compound	space group	case	functional	remark	result	experimental value
Fr2HgGeTe4	I-42m, tetragonal	-	r2SCAN+rVV10	-	rigidity modulus 8.5 GPa; elastic modulus 22.3 GPa	-
LiLa2TaO6	R-3, rhombohedral	-	HSE06 hybrid DFT	-	magnetization M 0.00 μ_B/atom	-
ordered Zr0.5Ti0.5NCl	P2_1/m, monoclinic	-	G0W0@r2SCAN, before the exciton	-	calculated Eg (G0W0, no excitonic correction) 2.34 eV	-
AgHgAsTe3	Cc	-	HSE06 hybrid DFT	-	calculated bandgap energy 1.10 eV	-
MnFePt2Sb2	P-4m2, tetragonal	-	r2SCAN meta-GGA	-	magnetization M 1.45 μ_B/atom	-
TbSbS3	Cmc2_1, orthorhombic	-	r2SCAN meta-GGA	4f moments left out	magnetization M 0.00 μ_B/atom	-
LaPt3Be2	P6/mmm, hexagonal	-	DFT (PBEsol)	-	formation energy -0.95 eV/atom	-
ordered Na1.5Li0.5BeF4	P-3m1, trigonal	-	GW (G0W0@r2SCAN)	-	calculated bandgap energy 12.61 eV	-
FeBrF	P21/c	-	r2SCAN+rVV10	-	magnetization M 0.00 μ_B/atom	-
ordered ZrSb0.5As0.5	R3m, rhombohedral	-	r2SCAN meta-GGA	-	rigidity modulus 63 GPa; elastic modulus 159 GPa	-
BiSc(BO3)2	R32, rhombohedral	-	HSE06 hybrid DFT	-	formation energy -2.47 eV/atom	-
MoCo2Be20	Fd-3m, cubic	-	r2SCAN meta-GGA	-	mass per unit volume 3.26 g/cm3; decomposition energy (negative if stable) 27 meV/atom; E_coh per atom 4.08 eV/atom; total DOS at the Fermi energy 0.22 per eV per atom	-
Ta	Fd-3m, cubic	-	DFT (PBE)	-	magnetization M 0.00 μ_B/atom	-
KBaMg3P3	P4/nmm, tetragonal	-	LAK	-	atomic volume 24.4 Å³/atom	-
BaCo4SnO7	F-43m, cubic	-	r2SCAN+U	-	largest local moment 2.39 μ_B; saturation magnetization 0.00 T; FM stabilisation energy against the most favourable competing order -79 meV per magnetic atom	-
Ta2Pb13Sn2Se3	P-6m2, hexagonal	-	r2SCAN meta-GGA	-	calculated bandgap energy 0.00 eV	-
Cu2ZnB2S5	P1, triclinic	-	the RPA on the volume (on PBEsol's orbitals)	-	volume in the random-phase approximation 15.18 Å³/atom	-
LaFeRuSi2	I-4m2, tetragonal	-	r2SCAN meta-GGA	-	atomic volume 17.4 Å³/atom	-
Co3Si	P63/mmc	-	DFT (PBEsol)	-	formation energy -0.35 eV/atom	-
Ce2CoIn8	P4/mmm, tetragonal	-	DFT (PBE)	-	atomic volume 24.4 Å³/atom	volume 23.98 Å³/atom (diffraction)
Cs2CdVF6	Fm-3m, cubic	-	r2SCAN+U	the magnetic order is undecided	magnetization M 0.30 μ_B/atom	-
LiRuF4	P2_1/c, monoclinic	-	r2SCAN meta-GGA	-	atomic volume 11.1 Å³/atom	-
BaHgGe2Se6	P1, triclinic	-	HSE06 hybrid DFT	-	calculated bandgap energy 2.32 eV	-
BeMnCl4	I-4, tetragonal	double counting: following, kelvin: 600	PBEsol+DMFT at 600 K	-	magnetic-ion contribution to the states at the poorer edge of the DMFT gap (0 if there is no gap or a wide band sets it) 43 %; site-averaged persistent magnetic moment μ_Mn in DMFT 4.9 μ_B	-
LiInSn2	P4_32_12, tetragonal	-	r2SCAN meta-GGA	-	formation energy -0.04 eV/atom	-
RuP4	C2/c	-	DFT (PBE)	-	atomic volume 16.1 Å³/atom	RuP4 (P-1): volume 15.44 Å³/atom (diffraction)
Mn3Ni4Al	R-3m, rhombohedral	-	r2SCAN meta-GGA	-	mass per unit volume 7.24 g/cm3; decomposition energy (negative if stable) 15 meV/atom; E_coh per atom 4.37 eV/atom; total DOS at the Fermi energy 0.70 per eV per atom	-
Ca2NiIrO6	P2_1/c, monoclinic	-	r2SCAN+U	-	atomic volume 11.3 Å³/atom	-
Pb2OIBr	Cmme	-	r2SCAN+rVV10	-	magnetization M 0.00 μ_B/atom	-
TlO	R-3m, rhombohedral	-	HSE06+D3	-	atomic volume 16.0 Å³/atom	-
Ba3MoO6	P21/c	-	r2SCAN meta-GGA	-	mass per unit volume 5.94 g/cm3; decomposition energy (negative if stable) 23 meV/atom; E_coh per atom 5.67 eV/atom	-
LiCaCu2As2	P63/mmc	-	DFT (PBE)	-	calculated bandgap energy 0.00 eV	-